Simulation summary

Crystal; Symmetry; System; Theory; Remark; Result; experimental value
Mn2NiAs; #216; -; PBEsol; -; "lattice constant a 5.710 Å; density 8.687 g/cm³; mean distance to the nearest neighbour 2.473 Å; mean distance from Ni to its 8 nearest neighbours 2.473 Å"; -
MgHg6Te7; Cm; -; r2SCAN; -; "lattice constant a 8.040 Å; lattice constant b 4.641 Å; lattice constant c 26.61 Å"; -
Ba2CaF6; #71; cesium atom occupying a barium lattice site (CsBa), site fraction 1/8; r2SCAN; -; "lattice constant a 4.264 Å; lattice constant b 6.025 Å; lattice constant c 12.51 Å; mean distance from the doped site to its 8 nearest neighbours 2.865 Å; change in volume per atom 1.794 %"; -
Sc3ZnN2; P63/mmc; In substituting for Zn, 1 in 8; r2SCAN; -; "lattice constant a 3.197 Å; lattice constant c 19.55 Å; mean distance from the doped site to its 12 nearest neighbours 3.128 Å; change in volume per atom 0.843 %"; -
Mg8LaAg4; #139; -; r2SCAN; -; "lattice constant a 9.906 Å; lattice constant c 5.606 Å"; -
PtN2; #205; nickel atom occupying a nitrogen lattice site (NiN), site fraction 1/16; r2SCAN; -; "lattice constant a 4.899 Å; mean distance from the doped site to its nearest neighbour 1.697 Å; change in volume per atom 4.443 %"; -
Li3Ti4O8; #12; hafnium atom occupying a titanium lattice site (HfTi) (site 1 of 3), Hf doping level: 12.5%; r2SCAN; -; "lattice constant a 8.123 Å; lattice constant b 8.386 Å; lattice constant c 5.772 Å; mean distance from the doped site to its 6 nearest neighbours 2.085 Å; change in volume per atom 2.268 %"; -
CuAsO4; #15; -; HSE06; -; "lattice constant a 7.634 Å; lattice constant b 6.043 Å; lattice constant c 7.287 Å; β of the conventional cell 96.95 °"; -
Y4N3; #221; -; r2SCAN; -; lattice constant a 4.899 Å; -
Ta2VC2Si; I4mm; -; r2SCAN; -; "lattice constant a 2.997 Å; lattice constant c 17.38 Å"; -
HfZrC; #156; nitrogen atom occupying a carbon lattice site (NC), site fraction 1/9; r2SCAN; -; "lattice constant a 3.298 Å; lattice constant c 5.358 Å; mean distance from the doped site to its 6 nearest neighbours 2.272 Å; change in volume per atom -0.745 %"; -
CaZn11; #141; cadmium atom occupying a zinc lattice site (CdZn) (site 1 of 3), site fraction 1/22; r2SCAN; -; "lattice constant a 10.58 Å; lattice constant c 6.764 Å; mean distance from the doped site to its 12 nearest neighbours 2.870 Å; change in volume per atom 1.829 %"; -
MnNi6Ga; #123; -; PBEsol; -; "lattice constant a 3.524 Å; lattice constant c 6.990 Å"; -
CdHgTe2; #6; gallium atom occupying a mercury lattice site (GaHg) (site 1 of 3), site fraction 1/6; r2SCAN; -; "lattice constant a 8.038 Å; lattice constant b 4.666 Å; lattice constant c 11.30 Å; mean distance from the doped site to its 4 nearest neighbours 2.738 Å; change in volume per atom -0.189 %"; -
MgTeMoO6; #18; -; r2SCAN+rVV10; -; "lattice constant a 5.020 Å; lattice constant b 5.255 Å; lattice constant c 8.816 Å; density 4.911 g/cm³; mean distance to the nearest neighbour 1.842 Å; mean spacing of the layers 8.816 Å"; a = 5.038, b = 5.269, c = 8.899 Å (on the paper's own axes)
Ca2MnIr4P3; #115; copper atom occupying an iridium lattice site (CuIr) (site 2 of 3), Cu doping level: 12.5%; r2SCAN; not the ground state; "lattice constant a 4.033 Å; lattice constant c 10.03 Å; mean distance from the doped site to its 4 nearest neighbours 2.436 Å; change in volume per atom -0.018 %"; -
Ge6Si3C; I-4m2; -; r2SCAN; -; "lattice constant a 3.807 Å; lattice constant c 27.05 Å"; -
YFeC; P42/mmc; Lu substituting for Y, 1 in 8; r2SCAN; -; "lattice constant a 3.673 Å; lattice constant c 6.929 Å; mean distance from the doped site to its 4 nearest neighbours 2.487 Å; change in volume per atom -0.908 %"; -
TaIr; #141; -; r2SCAN; -; "lattice constant a 3.898 Å; lattice constant c 8.380 Å"; -
SiSSe; #65; -; r2SCAN+D3(BJ); -; "lattice constant a 8.548 Å; lattice constant b 9.911 Å; lattice constant c 3.505 Å"; -
InGaAs2; #25; sulfur atom occupying an arsenic lattice site (SAs) (next to 3 Ga and 1 In), site fraction 1/12; r2SCAN; -; "lattice constant a 4.186 Å; lattice constant b 12.57 Å; lattice constant c 5.855 Å; mean distance from the doped site to its 4 nearest neighbours 2.537 Å; change in volume per atom 0.670 %"; -
Ca3Mg4Ge4; #12; aluminum atom occupying a germanium lattice site (AlGe) (6-fold site), site fraction 1/12; r2SCAN; -; "lattice constant a 8.637 Å; lattice constant b 14.99 Å; lattice constant c 4.496 Å; mean distance from the doped site to its 6 nearest neighbours 2.790 Å; change in volume per atom 1.047 %"; -
HfPt4Se9Te; #156; -; r2SCAN+D3(BJ); -; "lattice constant a 3.746 Å; lattice constant c 27.55 Å"; -
LaCu2Al3; #191; cobalt atom occupying a copper lattice site (CoCu), site fraction 1/18; r2SCAN; -; "lattice constant a 5.447 Å; lattice constant c 4.100 Å; mean distance from the doped site to its 6 nearest neighbours 2.518 Å; change in volume per atom -0.304 %"; -